Cu2ZnIn2S5 [P1], Tl substituting for In (site 1 of 2), 1 in 8 by LDA (remark: doubtful: it includes the strain energy of another functional's geometry) => substitution energy 1.11 eV
rhombohedral rubidium lanthanum thallium iodide RbLaTl2I6 [#146], neutral V_Tl center (site 2 of 2), supercell size: 30 atoms, reference: pure elements by rMS-RPBEl (remark: doubtful: it includes the strain energy of another functional's geometry) => formation energy E$_f$ 1.93 eV
Na$_5$CuO$_2$S [P4/mmm, tetragonal] by r2SCAN => computed largest gap near E$_F$ 2.038 eV, computed energy gap between occupied and unoccupied states 2.038 eV
V-W-Ir compound VWIr$_2$ [P4/mmm, tetragonal], neutral Ir-site vacancy, 32-atom host supercell, chemical potentials taken from the elemental phases by HSE06 (remark: doubtful: it includes the strain energy of another functional's geometry) => formation energy E$_f$ 3.93 eV
Rh-Al compound Rh$_3$Al [I4/mmm, tetragonal], (100) face, 7.6 Å thick film by PBEsol => density of states within about 0.2 eV of the Fermi energy 1.109 states/eV per atom
MgPb$_2$Sn$_3$Te$_6$ (magnesium lead tin telluride) [C2/m, monoclinic] by PBEsol => formation enthalpy -0.39 eV atom⁻¹
Zr$_4$C$_3$ (zirconium carbide) [Cmmm, orthorhombic] by MS1 => density of states within about 0.4 eV of the Fermi energy 0.388 states/eV per atom
Li2PtH6 [Fm-3m], (111) surface, 11.4 Å film by r2SCAN => surface energy per unit area 0.18 J m-2
SnGeSe$_4$, free-standing 2D crystal by r2SCAN => lattice parameter along the a axis 3.722 Å, unit-cell parameter b 6.461 Å, geometric thickness (center to center of the outermost atoms) 3.099 Å
Ba-Au-Ga compound BaAuGa [P2$_1$3, cubic] by r2SCAN => lattice parameter along the a axis 6.971 Å, density 7.921 g/cc, avg. NN distance r$_{NN}$ 2.795 Å, smallest interatomic separation 2.521 Å [measured: a = 6.935 Å]
Cs$_2$KMoBr$_4$Cl$_2$ [I4/mmm, tetragonal] by revTPSS (remark: doubtful: it includes the strain energy of another functional's geometry) => mixing energy relative to Cs$_2$KMoBr$_6$ and Cs$_2$KMoCl$_6$ in the Fm$\bar{3}$m structure 1.939 meV atom⁻¹
manganese(II) nitride [R$\bar{3}$c, rhombohedral], (0001) face, 6.8 Å thick film by AM05 => density of states within about 0.2 eV of the Fermi energy 0.601 states/eV per atom, near-E$_F$ spin polarization 15.72 %, max. atomic spin moment m$_s$ 2.763 μ_B
Ti-Mo-Al compound TiMo$_5$Al$_2$ [R$\bar{3}$m, rhombohedral], Zn replacing Al, 1 of 8 replaced by PBEsol => substitution energy 0.94 eV
NbW$_2$MoS$_8$ (niobium tungsten molybdenum sulfide) [P1, triclinic], Ta replacing W (site 1 of 2), 1 of 6 replaced by rVV10 => substitution energy -0.67 eV
ScSbSe$_2$Te [P1, triclinic], neutral Sc-site vacancy (next to 3 Se and 3 Te), 40 atoms per supercell by HSE06+D3(BJ) (remark: doubtful) => computed largest gap near E$_F$ 0.496 eV
Ti$_3$GaN$_2$ (titanium gallium nitride) [P6$_3$/mmc, hexagonal], O replacing N, 1 of 16 replaced by OFR2 => density of states within about 0.4 eV of the Fermi energy 0.485 states/eV per atom
Co-Pt-Ni compound CoPt$_2$Ni, (100)-oriented film, thickness ≈ 9 Å, indexed as {110} in the underlying tetragonal cell, Ru substituted for the outermost Pt by HSE06 (remark: doubtful) => WF 4.58 eV
MgHgTe$_2$ (magnesium mercury telluride) [C2/c, monoclinic], Se replacing Te, 1 of 16 replaced by PBEsol => computed largest gap near E$_F$ 0.928 eV, computed energy gap between occupied and unoccupied states 0.928 eV
Mn$_2$VPO$_7$ [Cm, monoclinic], Al replacing Mn, 1 of 8 replaced by r2SCAN => substitution energy -2.12 eV
Nb-W compound Nb$_3$W$_5$ [Im$\bar{3}$m, cubic], neutral C interstitial, 32 atoms per supercell by optB88-vdW => density of states within about 0.4 eV of the Fermi energy 0.505 states/eV per atom
Sc$_4$Se$_3$S [Cmmm, orthorhombic], P replacing Se (site 2 of 2), 1 of 12 replaced by r2SCAN => substitution energy -0.26 eV
Zn$_2$CdS$_2$Se [Cmc2$_1$, orthorhombic] by r2SCAN => median optical transition energy 6.278 eV
Pd-Au-Sn compound Pd$_2$Au$_3$Sn$_2$ [C2/m, monoclinic], (010) face, 8.7 Å thick film by HSE12s => WF 4.58 eV
Mn$_2$SCl$_2$ [C2/m, monoclinic], neutral antisite S on the Cl sublattice, 30-atom host supercell, chemical potentials taken from the elemental phases by r2SCAN+rVV10 => formation energy E$_f$ 1.94 eV
NaInSi$_2$O$_6$ clinopyroxene, B replacing Si, 1 of 8 replaced by HSE06 => computed largest gap near E$_F$ 2.804 eV, computed energy gap between occupied and unoccupied states 2.723 eV, total spin magnetic moment of the cell 1 μ_B, max. atomic spin moment m$_s$ 0.668 μ_B
lithium triniobate [Cmcm, orthorhombic], Pb replacing Li, 1 of 4 replaced by r2SCAN => substitution energy 2.36 eV
CaRu2BGe2 [P4/mmm], neutral B vacancy, 24-atom cell, from the pure elements by SCAN (remark: doubtful: it includes the strain energy of another functional's geometry) => formation energy E$_f$ -0.72 eV
Rh-In compound RhIn$_5$ [Pmma, orthorhombic], Tl replacing In (site 2 of 4), 1 of 20 replaced by vdW-DF-cx (remark: doubtful: it includes the strain energy of another functional's geometry) => substitution energy 0.11 eV
Ca$_2$SF$_2$, (11$\bar{2}$0)-oriented film, thickness ≈ 10 Å, indices referred to the ordered cell, Pb substituted for the outermost Ca by r2SCAN => computed minimum direct band gap 2.637 eV
Ba$_2$TiSnO$_6$ (barium titanium tin oxide) [Pmm2, orthorhombic], H replacing O (site 2 of 5), 4.17% H-doped by r2SCAN (remark: doubtful: the moment doesn't fit the electron count, so bands are partly filled on this k-mesh) => total spin magnetic moment of the cell 0.700 μ_B, max. atomic spin moment m$_s$ 0.215 μ_B
Pb$_5$S$_3$Te$_2$ [R$\bar{3}$m, rhombohedral], (010) face, 8.7 Å thick film by HSE06 => CBM depth below vacuum 3.25 eV
Co-Ni-Cu compound Co$_2$NiCu$_3$ [P3m1, trigonal], (11$\bar{2}$0) face, 7.4 Å thick film by r2SCAN => WF 4.38 eV